Computed values

Crystal; Symmetry; System; experiment; Theory; Remark; Result
ordered Hf₀.₂Ti₀.₈N; I4/m, #87; ε = -2.4% along [100], all other strain components zero; -; PET-OMat-S (machine-learned potential); -; "energy relative to the unstrained cell 9.612 meV/atom; uniaxial stress, positive in tension -13.31 GPa"
YbMg2SbBi; P3m1; -; -; HSE06; 4f levels left out; calculated band gap 1.20 eV
TiO2; P3121; -0.5% uniaxial strain along [0001]; unstrained TiO2 (anatase, I41/amd): electron mass 1 m_e (single crystal); PBE; -; mean electron mass 1.20 m_e
FeBC; P63mc; +1% biaxial strain in the (11-20) plane; -; r2SCAN+rVV10; -; "density of states within about 0.2 eV of the Fermi level 0.163 states/eV per atom; spin polarisation near the Fermi level -54.53 %; largest spin moment on one atom 2.930 μB"
Mo₄Ta; Fmmm, #69; -; -; vdW-DF-cx; -; density of states within about 0.2 eV of the Fermi level 0.545 states/eV per atom
Pb2BiAsO6; P4/mmm; -; -; MACE-MPA-0 (machine-learned potential); -; lowest optical phonon at the zone centre (negative if imaginary) -309.8 cm⁻¹
Ti₂SnPb₃O₉; Cmmm, #65; -; -; PBEsol; -; "lattice constant a 5.617 Å; lattice constant b 16.84 Å; lattice constant c 3.983 Å; density 8.638 g/cm³; mean distance to the nearest neighbour 2.089 Å"
CaCdPF; P4/nmm; -; -; revPBE+SOC; -; calculated smallest direct gap 1.261 eV
ordered ReS₀.₅Se₁.₅; P-6m2, #187; -; -; PBE; doubtful: it includes the strain energy of another functional's geometry; energy of formation -0.11 eV/atom
Ru2Ge3; P-4c2; -0.75% biaxial strain in the (001) plane; -; LDA; -; mean electron mass 2.05 m_e
alpha-cristobalite SiO₂; -; uniaxial [110] strain of -2%; unstrained SiO2 (P41212): volume 14.36 Å³/atom (301 K, diffraction); PET-OMat-S (machine-learned potential); -; volume 15.0 Å³/atom
SnSi₅C₆; P31m, #157; -; -; GFN1-xTB (tight binding); -; mean electron mass 0.61 m_e
alpha-PbCsBr₃; -; uniaxial [111] strain of -1.6%; unstrained PbCsBr3 (Pm-3m): volume 40.45 Å³/atom (diffraction); PBE; -; volume 43.2 Å³/atom
AgNaCl₂; P4/mmm, #123; (110) biaxial strain, ε = +1.6%; -; PBE; -; "energy relative to the unstrained cell 1.834 meV/atom; mean in-plane stress, positive in tension 0.769 GPa"
NiCdO₂; R-3m, #166; -; -; PBE; -; net moment 0.50 μB/atom
AlRuBi₂O₆; R-3, #148; -; -; MACE-MPA-0 (machine-learned potential); without LO-TO splitting; top optical phonon 578 cm-1